DFT results

r2SCAN meta-GGA predicts that CsH2N (P21/m) has a volume of 17.9 Å³ per atom. rVV10 predicts that trigonal Ti2Sn3S7Se3 (P3m1, trigonal) has a volume of 23.1 Å³ per atom. DFT (PBEsol) predicts that trigonal KLiPdCl6 (P312, trigonal) (-0.8% biaxial strain in the (11-20) plane) has a volume of 26.0 Å³ per atom. In the lab, unstrained BN (P63/mmc) shows a volume of 9.04 Å³/atom (diffraction). DFT-LDA gives h-BN (P63/mmc) (-1.5% uniaxial strain along [1-100]) a volume of 8.7 Å³ per atom.